When the point defect Siᵢ in silicon (charge -1, C2v symmetry, local vibrational mode: the only one, mainly a stretch of Si-Si) is calculated with r2SCAN meta-GGA, the squared amplitude of the normalized mass-weighted eigenvector on a Si atom close to the defect is 0.23, the fractional contribution to the mode kinetic energy from one Si neighbor 2.28 Å from the defect's Si is 0.23, the fractional contribution to the mode kinetic energy from one Si neighbor 2.42 Å from the defect's Si is 0.18, the kinetic energy distribution (KED) fraction for the Si atom in the defect is 0.17 and the fractional contribution to the mode kinetic energy from one Si neighbor 2.82 Å from the defect's Si is 0.02.

We ran CCSD(T)//ωB97X-D3(BJ) on gas-phase (SiF₃)₂O fragmentation yielding SiF₃O and SiF₃ (parent molecule: hexafluorodisiloxane) (remark: not checked against measurements) and found that its energy required to break the bond at T = 0 K is 6.53 eV.

We ran scalar-relativistic LDA on the Rb + Pt system (two neutral atoms in free space) (lowest electronic state found, relative to the separate atoms) (remark: not checked against measurements) and found that its pair potential V(r) at r = 0.8 Å is 619.5 eV, its pair potential V(r) at r = 0.9 Å is 377.0 eV and its pair potential V(r) at r = 1 Å is 231.2 eV.

When the Σ19 (532)[-111] symmetric tilt grain boundary in L12 Al3Sc is calculated with GGA-PBEsol (remark: not checked against measurements), the interfacial work of separation is 2.22 J/m².

When molybdenum ad-atom on a single freestanding sheet of 2H-phase MoSe₂ is calculated with r2SCAN+rVV10 (remark: the same atoms are lower as another defect; not checked against measurements), the binding energy of the free neutral atom to the sheet (positive if bound) is 0.97 eV.

We ran RPBE//r2SCAN+rVV10 on the reaction TaCl5 → TaCl4* + Cl* (dissociative adsorption) on adsorbate-free Ir(111) (1.02 nm² cell) (remark: r2SCAN+rVV10 missed its lab check on barriers) and found that its activation energy from the adsorbed state is 0.21 eV, its transition-state energy relative to the separated reactants is 0.19 eV and its reverse activation barrier E_a(rev) is 0.30 eV.

We ran r2SCAN meta-GGA on an O atom (bonded to 2 Ga and 1 Zn; 3.62 Å from the defect) at an O vacancy holding one H (charge +1; as H on metal; the missing O was bonded to 1 Ga and 2 Zn; nearest metals Ga at 1.9 Å, Zn at 2.1 Å, Zn at 2.2 Å, Zn at 3.0 Å and Ga at 3.0 Å) in amorphous InGaZnO₄ with a low mass density of 5.24 g cm⁻³ (remark: not checked against measurements; a learned potential made the glass; includes a lasting rearrangement of the glass; without the cell's charged background, about 0.2 eV higher per unit of positive charge; with the core hole its sign may differ) and found that its O 1s XPS binding energy shift (initial-state approximation) referenced to the mean of all O sites in the defect-free film is -0.11 eV and its ΔE_B(O 1s, initial state) with respect to the same site in the defect-free cell is -0.30 eV.

We ran r2SCAN meta-GGA on B-doped Σ5 (310)[001] symmetric tilt grain boundary of bcc W (one solute atom per 0.79 nm²) (remark: not checked against measurements) and found that its FS segregation energy with the solute in its most stable site on either fracture surface, interstitial site in bulk W as zero (negative = bound) is -3.87 eV.

When one impact of a neutral 6.8 eV Xe atom on clean (111) surface of platinum (incident at 45° from the normal, on a line that passes 1.08 Å from Pt at the top and 1.87 Å from Pt at the top, slab at 0 K, depths below the host's highest atom, negative above it) is calculated with r2SCAN molecular dynamics (remark: one trajectory, not a mean), the potential energy gain after 369.2 fs is 0.92 eV.

We ran r2SCAN+rVV10 on rescaled rev-vdW-DF2 geometries on Co/Si-terminated CoSi₂(110) with one outermost Co atom replaced by O (O relaxes off the site) (remark: the same calculation in rev-vdW-DF2 missed its lab check on pure metals) and found that its reaction energy for replacing one Co with O, consuming H₂O(g) and forming H₂(g) and ferromagnetic Co(s) is 0.04 eV and its segregation energy ΔE_seg referenced to a like site 3.8 Å beneath the surface (negative values favour this site) is -1.76 eV.

When Si_3≡Si• near SiO₂ on Si₀.₇₅Ge₀.₂₅(001) strained to the Si lattice (0.8 Å into the Si0.75Ge0.25 from interface 2, total charge -1, reaction: Si-H → H in one of that atom's back bonds) is calculated with HISS + transition-state theory with a kT/h prefactor (remark: one path at one site in one model; a carrier stays in the bands, so the reacting atoms have another charge; the same calculation in HSE06 missed its lab check), the decadic logarithm of the forward rate constant in 1/s, corrected for zero-point energy, at 125 °C is -10.4, the decadic logarithm of the forward rate constant in 1/s, corrected for zero-point energy, at 400 °C is -0.6, the log10 of the backward rate constant in s⁻¹, including ZPE correction, at 125 °C is 8.7 and the log10 of the backward rate constant in s⁻¹, including ZPE correction, at 400 °C is 10.6.

We ran B2GP-PLYP-D3(BJ)//ωB97X-D3(BJ) on the gas-phase dissociative ionization e⁻ + ZrF2(NMe2) → ZrF(NMe2)⁺ + F + 2 e⁻ (remark: not checked against measurements) and found that its thermochemical threshold at 0 K is 13.06 eV.

We ran rev-vdW-DF2 on Si2H6 adsorbed on Rh(111) precovered with 6.0 Cl per nm² (1.01 nm² cell) (remark: it may split as it lands) and found that its total net Bader charge summed over the adsorbate atoms is 0.01 e, its work function shift upon adsorption is -0.02 eV and its highest unscaled harmonic adsorbate frequency ω_max is 2163 cm^-1.

When H2 adsorbed on SiOCH-like methylated a-SiO₂ (2.8 Si-CH₃/nm², 1.4 OH/nm²) after MoOCl₄ has reacted with surface O-H to give surface O-MoOCl₃ and release HCl (1.45 nm² cell) is calculated with transition-state theory on optB88-vdW//r2SCAN+rVV10 (remark: not checked against measurements; one patch of a glass that a learned potential made; the reference surface relaxed to a lower form; the slab may have a lower form), the molecular desorption activation energy from the local Arrhenius slope at 250 °C is 0.02 eV, the log10 of the first-order rate constant for molecular desorption in s⁻¹ at 150 °C is 12.1, the log10 of the first-order rate constant for molecular desorption in s⁻¹ at 250 °C is 12.2, the log10 of the first-order rate constant for molecular desorption in s⁻¹ at 350 °C is 12.2 and the log10 of the first-order rate constant for molecular desorption in s⁻¹ at 450 °C is 12.2.

When the abstraction saddle point of the gas-phase reaction Ga(C₂H₅)₃ + OH → Ga(C₂H₄)(C₂H₅)₂ + H₂O (doublet path) is calculated with ωB97X-D3(BJ), the unsigned imaginary frequency ν_i is 1255 cm^-1, the length of the extra gallium-oxygen bond connecting the two reaction partners is 1.98 angstrom, the Ga-O MBO (additional reactant–reactant bond) is 0.64, the total Hirshfeld charge of the reactant 1 fragment is 0.14 e and the integrated spin density on the atoms of reactant 1 is 0.91.

When an As atom (in AsH; bonded to H, and to 3 Mo of the surface) of reacted AsH3 (split into AsH (on Mo) and 2 × H (on Mo)) on Mo(110), with half a layer of O in threefold hollows (2×1) (coverage 0.89 per nm²) is calculated with r2SCAN ΔSCF on r2SCAN+rVV10 geometries (remark: not checked against measurements; other products may be lower), the As 3d5/2 BE shift from As with 3 bonded H neighbors in AsH₃ vapor (WF of the adsorbate-free surface added) is -3.56 eV, the initial-state contribution to ΔCEBE(As 3d5/2) w.r.t. As bonded to 3 H in an isolated AsH₃ molecule, with the work function φ of the adsorbate-free slab added is 0.52 eV and the screening contribution ΔE_scr to the As 3d5/2 XPS shift from As with 3 H nearest neighbours in AsH₃ vapour, after adding the surface's pre-adsorption work function is -4.08 eV.

Experimentally, TiB (Pnma) has a = 6.12, b = 3.06, c = 4.56 Å (diffraction, on the paper's own axes). When titanium monoboride (space group #62) is calculated with RPBE, the a-axis length is 6.1538 angstrom, the unit-cell edge length b is 3.0715 angstrom and the c lattice constant is 4.5982 angstrom.

When the point defect Pb_Ge in rutile germanium dioxide is calculated with HSE06 hybrid DFT, the shortest Pb–O separation, defect charge 0 is 2.06 angstrom and the off-center distance of the Pb dopant, charge state 0 is 0.00 angstrom.

When HCN* dissociation to CH* and N* on β-Mo₂N(001) (Mo/N termination) is calculated with RPBE//rev-vdW-DF2, the barrier height from the adsorbed reactant to the transition state is 1.53 eV and the TS energy vs. gas-phase reactant is 0.02 eV.

When the aqueous cleavage of the Ge-N bond of Ge(OH)3-NHGeH3 (a cluster model of germanium oxynitride) by H3PO4 (3 further explicit waters, etchant at 1 mol/L, associative path) is calculated with r2SCAN-D4/SMD//B3LYP-D4 (remark: this method missed its lab check; the change with temperature is unreliable), the log10(k_Eyring/s⁻¹) per bond at 80 °C with 1 mol/L etchant is 6.3 and the log10(k_Eyring/s⁻¹) per bond at 160 °C with 1 mol/L etchant is 7.6.

When the Ca + Mo system (two neutral atoms in free space) (lowest electronic state found, spin-unrestricted) is calculated with scalar-relativistic r2SCAN, the mean-square total spin ⟨S²⟩ at a distance of 1.2 Å is 2.01, the mean-square total spin ⟨S²⟩ at a distance of 1.3 Å is 1.00, the mean-square total spin ⟨S²⟩ at a distance of 1.4 Å is 1.00, the mean-square total spin ⟨S²⟩ at a distance of 1.5 Å is 1.00, the mean-square total spin ⟨S²⟩ at a distance of 1.6 Å is 1.00 and the mean-square total spin ⟨S²⟩ at a distance of 1.8 Å is 1.01.

When Nb₅Ge₃ (space group #140) (r2SCAN structure) is calculated with r2SCAN + Boltzmann transport with a constant relaxation time (remark: this method missed its lab check on Hall coefficients for a constant mean free path), the initial slope dρ_H/dB of the ordinary Hall resistivity for B ∥ a at 295 K (negative if electron-like) is -11.0 ×10⁻¹⁰ m³/C, the ordinary Hall coefficient R_0 in the low-field limit (T = 295 K, H ∥ c, negative for electrons) is -5.74 ×10⁻¹⁰ m³/C and the direction-averaged ordinary low-field Hall coefficient R_H at 295 K (negative for electrons) is -9.25 ×10⁻¹⁰ m³/C.

When hafnium oxide (space group #14) (baddeleyite structure, axes a < b < c, β = 100°, in tension along [001], other stresses relaxed) is calculated with r2SCAN meta-GGA, the volume change at 7.8% tensile strain is 4.1 %.

When dissociative electron ionisation of an isolated SiF₃(NCO) molecule into SiF₂(NCO)⁺, atomic fluorine and 2 outgoing electrons is calculated with r2SCAN-D4//ωB97X-D3(BJ) (remark: not checked against measurements), the thermochemical threshold at 0 K is 15.24 eV.

When gaseous Bi(SH)2 (name: bis(sulfanyl)bismuth) is calculated with ωB97M-V without VV10//ωB97X-D3(BJ) (remark: not checked against measurements), the average static electronic dipole polarizability is 14.0 Å3.

When the gas-phase reaction SiH2I2 → SiHI2 + H is calculated with a collision-limit estimate on ωB97M(2)//PBE0-D3(BJ) (remark: not checked against measurements), the log10 of an upper bound on the high-pressure rate constant in s⁻¹ at 200 °C is -23.3, the log10 of an upper bound on the high-pressure rate constant in s⁻¹ at 300 °C is -16.2 and the log10 of an upper bound on the high-pressure rate constant in s⁻¹ at 400 °C is -11.2.

We ran RPBE//r2SCAN+rVV10 on the reaction Al(acac)3* + 3 H* (on O) → Al vacancy holding 3 H + Al(acac)3(g) at a top Al atom (originally bonded to 3 O) on bare α-Al2O3(0001) (1.37 nm² cell) (remark: not checked against measurements; a state may be metastable; crowded by its periodic images) and found that its desorption energy of the volatile etch product is 0.74 eV.

When an In atom (bonded to 5 O; to 4 O without the defect; 2.43 Å from the defect) at interstitial H (charge -1; as a hydroxyl; nearest metals In at 2.4 Å, In at 2.6 Å, In at 2.6 Å, In at 2.9 Å and In at 3.0 Å) in indium zinc oxide (amorphous, 5 In per 1 Zn) is calculated with HSE06 on r2SCAN geometries (remark: such values missed their lab check, which had only other elements; a learned potential made the glass; it may ionize in a larger cell; metals trap two of the electrons, and in HSE06 such forms are almost never as stable as charge +1; includes a lasting rearrangement of the glass), the C_Q (e²qQ/h) of ¹¹⁵In is -258 MHz.

We ran rev-vdW-DF2 on a 3-atom Mo cluster on β-Si3N4(0001) with 6.0 Si-H and 6.0 NH per nm² (lowest form found, including any reaction with the surface) (remark: the same calculation in r2SCAN+rVV10 missed its lab check; it reacts with the surface, and a lower structure may well be missing) and found that its per-atom dissociation energy of the supported cluster into isolated adatoms is 2.92 eV, its E_form per atom (vs. bulk metal) is 2.65 eV and its binding energy per atom relative to free atoms (positive = bound) is 4.11 eV.

When an O atom (bonded to 2 In, 1 Ga and 1 Zn; 3.30 Å from the defect) at an O vacancy holding one H (charge +1; as H on metal; the missing O was bonded to 3 Ga; nearest metals Ga at 1.8 Å, Ga at 2.0 Å, Ga at 2.2 Å, Ga at 3.1 Å and Zn at 3.1 Å) in amorphous In-Ga-Zn-O (In:Ga:Zn = 1:4:1) is calculated with LAK on r2SCAN geometries (remark: such values missed their lab check; a learned potential made the glass), the ¹⁷O quadrupole coupling constant (C_Q) is -3.43 MHz.

When gaseous BOF2 (name: difluorooxoboron) is calculated with r2SCAN-D4//ωB97X-D3(BJ) (remark: not checked against measurements), the vertical IE is 13.64 eV, the AIE is 13.13 eV, the EA (vertical) is 2.94 eV, the EA_ad is 3.50 eV and the vertical photodetachment energy of the anion is 4.08 eV.

We ran DFT-LDA on tetragonal (P42/nmc) HfO2 with B on 12.5% of the cation sites and compensating vacancies on 3.12% of the O sites (stress-free, one quasi-random Hf28B4O62 cell) (remark: the same calculation in r2SCAN+rVV10 missed its lab check; the tetragonal cell is distorted, and is tetragonal only on average; the cell is held, and may deform if free; linear only in small fields) and found that its ⟨ε^S⟩, static relative permittivity is 27.4, its lowest principal clamped static permittivity ε^S is 18.2, its middle eigenvalue of the static dielectric tensor at fixed strain is 30.6 and its largest principal static dielectric constant at fixed strain is 33.5.